Simulation summary

Crystal & Space group & System & Method & Remark & Result & experimental value \\
\hline
AlGa$_2$Sb$_3$ & #6 & uniaxial ε_[001] = +2%, ε$_⊥$ = 0 & PET-OMat-S (machine-learned potential) & - & energy relative to the unstrained cell 3.479 meV/atom; uniaxial stress, positive in tension 1.795 GPa & - \\
ordered GaTe$_{0.5}$Se$_{0.5}$ & #156 & external pressure of 4 GPa & GLLB-SC & - & computed band gap 0.72 eV & GaTe0.5Se0.5 (alloy, monoclinic, C2/m): band gap 1.8 eV (nanostructure, photoluminescence) \\
In$_2$YN$_3$ & #164 & with the lattice vectors of YSc$_2$N$_3$ & GGA-PBE & - & elastic constant C33 376.3 GPa; elastic constant C44 95.71 GPa; Poisson's ratio (Hill average) 0.286; longitudinal speed of sound in a polycrystal 6.836 km/s; transverse speed of sound in a polycrystal 3.741 km/s; elastic Debye temperature 534.3 K & - \\
ordered HgS$_{0.5}$Se$_{0.5}$ & #156 & biaxial ε$_∥$ = -1.2%, (0001) plane & MACE-MPA-0 (machine-learned potential) & - & energy relative to the unstrained cell 1.899 meV/atom; mean in-plane stress, positive in tension -0.880 GPa & - \\
ordered W$_{0.5}$Mo$_{0.5}$Se$_2$ & - & 2D sheet & GLLB-SC & - & hole mass (harmonic mean over directions) 0.527 m_e & - \\
OsMnSr$_2$O$_6$ & #87 & - & PBE+U & - & largest spin moment on one atom 4.500 μB & - \\
Cs$_2$SiS$_4$ & #12 & - & GGA-PBEsol & - & volume 30.8 Å³/atom & - \\
ordered Na$_{0.5}$Li$_{0.5}$Cl$_{0.5}$I$_{0.5}$ & #123 & - & PET-MAD-S 1.6 (machine-learned potential) & - & volume 25.1 Å³/atom & - \\
ordered Ge$_{0.25}$Si$_{0.75}$ & #115 & biaxial ε$_∥$ = +2%, (100) plane & r²SCAN & - & energy relative to the unstrained cell 10.66 meV/atom; mean in-plane stress, positive in tension 4.017 GPa & - \\
Ga$_4$Ag$_3$Ba & #123 & - & PET-OMat-S (machine-learned potential) & - & lowest optical phonon at the zone centre (negative if imaginary) 30.73 cm⁻¹ & - \\
ordered Cd$_{0.2}$Zn$_{0.8}$S & #119 & - & DFT-LDA & - & lowest optical phonon at the zone centre (negative if imaginary) 52.25 cm⁻¹ & - \\
In4TeSeS2 & P3m1 & - & MACE-MPA-0+D3(BJ) (machine-learned potential) & - & elastic constant C44 6.11 GPa & - \\
Al$_4$Cl$_7$ & #166 & external pressure of 4 GPa & GGA-PBEsol & - & electron effective mass 0.84 m_e & - \\
1T-titanium(IV) selenide & - & biaxial ε$_∥$ = -0.8%, (0001) plane & GGA-PBEsol & - & density of states within about 0.2 eV of the Fermi level 0.318 states/eV per atom; mean Fermi velocity 4.093 10⁵ m/s & - \\
ordered ZnS$_{0.5}$Se$_{0.5}$ & #156 & biaxial ε$_∥$ = +1.2%, (0001) plane & AM05 & - & computed band gap 1.49 eV & - \\
ordered Ga$_2$S$_{1.5}$Te$_{1.5}$ & #12 & with the lattice vectors of As$_4$S$_3$Te$_3$ & r²SCAN+rVV10 & - & density of states within about 0.2 eV of the Fermi level 0.188 states/eV per atom & - \\
Rb4HfSe4 & P-43m & - & GGA-PBEsol & doubtful & hole mass (harmonic mean over directions) 4.956 m_e & - \\
fcc iridium & #225 & - & GFN1-xTB (tight binding) & - & volume 15.2 Å³/atom & volume 14.15 Å³/atom (diffraction) \\
NbTi2O6 & C222 & - & r²SCAN & - & magnetic moment 0.11 μB/atom & - \\
TiGeO$_4$ & #65 & - & rigid-ion Morse (force field) & - & shear modulus (Hill average) 146.4 GPa; Young's modulus (Hill average) 368.2 GPa & - \\
Sn$_2$CaLi & #216 & - & GGA-PBE & - & volume 26.9 Å³/atom & - \\
Al$_2$Co & #164 & - & PET-OMat-S (machine-learned potential) & - & volume 13.7 Å³/atom & - \\
diamond (carbon) & - & - & PBEsol+D3(BJ) & - & computed band gap 4.05 eV & band gap 5.47 eV (diamond, 300 K) \\
β-magnesium dichloride & #164 & biaxial ε$_∥$ = +1%, (0001) plane & PET-OMat-S+D3(BJ) (machine-learned potential) & - & volume 22.3 Å³/atom & unstrained MgCl2 (P-3m1): volume 22.68 Å³/atom (diffraction) \\